Computed values

With r2SCAN+D4, we obtain for BaSm2ZnO5 (Pnma) a static dielectric constant of 21.1. As measured, it has a static permittivity of 18.5 (ceramic, microwave frequency (GHz)).
Calculations on rock-salt CsF (Fm-3m, No. 225) with r2SCAN+D3 yield a static dielectric constant of 8.0. Measurements on it find a static permittivity of 8.08 (293 K).
Calculations on Cs$_{2}$W$_{3}$O$_{12}$Te (P6$_{3}$, No. 173) with B3LYP yield a static dielectric constant of 19.8.
Calculations on hedenbergite (FeCaSi$_{2}$O$_{6}$) with HSE06+D3 yield a static dielectric constant of 9.1. Measurements on it find a static permittivity of 9 (hedenbergite).
With HSEsol, we obtain for brown phase BaNd₂CuO₅ a static dielectric constant of 20.1. When it is measured, the static permittivity is 22.1 (ceramic, microwave frequency).
With HSEsol, we obtain for wolframite-type MgMoO4 (P2/c) a static dielectric constant of 14.1. Experimentally, MgMoO4 (C2/m) has a static permittivity of 7 (polycrystal, microwave measurement).
Calculations on fergusonite NbLaO$_{4}$ (C2/c, No. 15) with PBE0 yield a static dielectric constant of 23.8. When it is measured, the static permittivity is 20 (ceramic, microwave frequency).
With HSE, we obtain for DyFeO3 (Pnma) a static dielectric constant of 25.6. As measured, it has a static permittivity of 24.2 (along b, 2 K, LCR meter at 27 kHz).
Calculations on Mg$_{2}$Si (Fm-3m, No. 225) with GGA-PBEsol yield a static dielectric constant of 23.0. Experiment gives Mg2Si (Fm-3m) a static permittivity of 20.
With HSE, we obtain for ZnTm$_{2}$BaO$_{5}$ (Pnma, No. 62) a static dielectric constant of 19.0. When it is measured, the static permittivity is 16.1 (at 9.9 GHz).
With DFT-LDA, we obtain for barite (BaSO$_{4}$) a static dielectric constant of 11.6. Experiment gives it a static permittivity of 7.65 (barite, single crystal, principal axis 1).
Calculations on CuB2O4 (I-42d) with GGA-PBEsol yield a static dielectric constant of 7.9. Measurements on it find a static permittivity of 5.3 (tetragonal, ceramic, 293 K, terahertz time domain spectroscopy).
Calculations on beta-MoAg$_{2}$O$_{4}$ with r2SCAN+rVV10 yield a static dielectric constant of 9.4. When it is measured, the static permittivity is 8.1 (polycrystal, microwave permittivity).
Calculations on rock-salt BaS (Fm-3m) with PBE0 yield a static dielectric constant of 13.2. Experiment gives it a static permittivity of 11.3.
With GGA-PBE, we obtain for thenardite (Na2SO4) (Fddd) a static dielectric constant of 6.1. Experimentally, it has a static permittivity of 7.9 (298 K).
Calculations on 1:2 ordered perovskite Nb$_{2}$MgBa$_{3}$O$_{9}$ with GGA-PBEsol yield a static dielectric constant of 41.0. As measured, it has a static permittivity of 32 (microwave measurement).
Calculations on RTA (RbTiO$_{5}$As) with GGA-PBE yield a static dielectric constant of 19.3.
Calculations on BaZnF4 (Cmc21) with GGA-PBEsol yield a static dielectric constant of 13.4.
Calculations on Be$_{2}$SiO$_{4}$ (R-3, No. 148) with PBE0 yield a static dielectric constant of 5.9. Experiment gives it a static permittivity of 6.22.
Calculations on zinc-blende GaAs (F-43m) with r2SCAN+rVV10 yield a static dielectric constant of 13.4. As measured, it has a static permittivity of 12.9 (at 10 GHz).
Calculations on euclase (BeAlSiO$_{5}$H) with RPBE yield a static dielectric constant of 7.1. As measured, it has a static permittivity of 6.64 (a mean over directions, by parallel-plate capacitance, on a single crystal).
Calculations on rock-salt NiO with HSE yield a static dielectric constant of 12.2. In the lab, NiO (Fm-3m) shows a static permittivity of 12 (NaCl type).
With r2SCAN+rVV10, we obtain for layered perovskite Nb$_{2}$Sr$_{2}$O$_{7}$ (Cmc2$_{1}$, No. 36) a static dielectric constant of 43.5. When it is measured, the static permittivity is 48 (at 10 kHz).
Calculations on B1 NaBr with B3LYP yield a static dielectric constant of 7.5. When it is measured, the static permittivity is 6.4.